lanthanum nickel aluminum germanide (LaNiAl4Ge2) [R-3m] was studied in DFT-LDA, where its computed bandgap energy equals 0.00 eV.
Within r2SCAN+D3(BJ), Br substituting for Se in V2Se [P4/nmm] (1 in 8) is found to have an a of 3.131 angstrom, a c of 9.574 angstrom, a mean distance between the dopant and its 5 nearest neighbours of 2.616 angstrom and a volume change per atom of 1.142 %.
a (110)-oriented intermetallic CrPt5 surface [P4/mmm] (7.7 Å thick) was studied in DFT (PBEsol) (remark: doubtful: the cells may be in different spin or electronic states, so their differences needn't come from the stated change), where its magnetic moment per atom equals 0.04 Bohr magnetons per atom.
Ta substituting for Sc in L21 Co2ScSn (1 out of 8) was studied in r2SCAN meta-GGA, where its N(E) within ~0.4 eV of EF equals 0.427 states/eV per atom, its spin polarization around the Fermi energy equals 23.48 %, its net spin magnetic moment per cell equals 10.45 Bohr magnetons and its maximum local spin moment equals 0.957 Bohr magnetons.
Within BEEF-vdW, Zr substituting for Hf in TlCuHfS3 [Cmcm] (1 in 6) is found to have a computed maximum bandgap in the neighbourhood of the Fermi energy of 0.859 eV and a computed HOMO-LUMO energy gap ΔEHL of 0.859 eV.
Within optB88-vdW, intermetallic Zr2Pt2AlBi [I-42d] (remark: doubtful: it includes the strain energy of another functional's geometry) is found to have a ΔHf of -0.90 eV per atom.
a (100)-oriented intermetallic Co4PtNi8 surface [C2/m] (3.9 Å thick) was studied in HSE06 hybrid DFT, where its computed bandgap energy equals 0.00 eV.
intermetallic IrAl3 [P63/mmc] was studied in rev-vdW-DF2, where its N(E) within ~0.4 eV of EF equals 0.220 states/eV per atom.
Within HSE06 hybrid DFT, barium indium germanide (Ba3In2Ge4) [C2/m] (remark: doubtful: it includes the strain energy of another functional's geometry) is found to have a ΔHf of -0.54 eV per atom.
Sr2MnWO6 [P21/c] was studied in HSE06 hybrid DFT (remark: not the ground state), where its computed maximum bandgap in the neighbourhood of the Fermi energy equals 2.307 eV, its computed HOMO-LUMO energy gap ΔEHL equals 2.307 eV and its maximum local spin moment equals 4.382 Bohr magnetons. Measurements on it find an ordered moment of 4.54 μB (for Mn, 2.4 K, neutron powder diffraction).
Ag substituting for In (5-fold site) in intermetallic SrMgIn3 [I-4m2] (1 out of 15) was studied in SCAN+rVV10 (remark: doubtful: it includes the strain energy of another functional's geometry), where its ΔE_sub equals 0.14 eV.
F5Fr2OV [I4mm] was studied in r2SCAN meta-GGA, where its computed bandgap energy equals 3.25 eV.
Within r2SCAN meta-GGA, a (100)-oriented intermetallic Ag7In3 surface [C2/m] (14.6 Å thick) is found to have a surface energy of 0.81 J/m^2.
Within r2SCAN meta-GGA, a neutral Ga antisite on the Sb site (next to 4 In) in As3Ga2In4Sb3 [Pm] (24-site supercell) is found to have a N(E) within ~0.4 eV of EF of 0.157 states/eV per atom.
a (11-20)-oriented intermetallic Cu3Al4 surface [R-3m] (5.6 Å thick) was studied in optB88-vdW (remark: doubtful: it includes the strain energy of another functional's geometry), where its surface energy equals 1.27 J/m^2.
Within DFT (PBEsol), intermetallic Ni8Cu3 [C2/m] is found to have an average volume per atom of 10.6 Å^3/atom.
Within HISS, La2Ni2Au [Cmmm] is found to have a N(E) within ~0.4 eV of EF of 0.508 states/eV per atom, an arithmetic mean of the Voigt and Reuss shear moduli of 22.92 GPa, an isotropic Young's modulus in the Voigt–Reuss–Hill (VRH) scheme of 62.63 GPa and a Poisson's ratio (Voigt–Reuss–Hill average) of 0.366.
intermetallic Ru6Co6CuNi3 [Fmm2] was studied in PET-OMat-S (machine-learned potential), where its B0 equals 193 GPa.
Within DFT (PBEsol), a (010)-oriented Cu2GeS3 surface [Imm2] (16.5 Å thick) is found to have a computed bandgap energy of 0.00 eV. In the lab, bulk Cu2GeS3 (Cc) shows a band gap of 1.59 eV (exciton photoluminescence).
Within DD-r2SCANH, GeO4Ti [I41/a] is found to have a computed bandgap energy of 4.69 eV.
intermetallic La3CePt16In4 [P-43m] was studied in r2SCAN meta-GGA, where its average volume per atom equals 18.9 Å^3/atom.
A (010) slab of strontium magnesium zinc fluoride (SrMgZn2F8) [Cmmm] (10.6 Å thick) was studied in HISS (remark: doubtful: it includes the strain energy of another functional's geometry), where its surface energy equals 0.41 J/m^2.
Within DFT (PBEsol), Zn substituting for Sn (site 3 of 3) in Au5InSn6 [P-3m1] (1 in 18) is found to have an a of 4.233 angstrom, a c of 18.21 angstrom, a mean distance between the dopant and its 6 nearest neighbours of 2.730 angstrom and a volume change per atom of -1.310 %.
Hf substituting for Ti in TiRu2NiAl2 [P4mm] (1 in 4) was studied in r2SCAN+SOC, where its N(E) within ~0.4 eV of EF equals 0.379 states/eV per atom.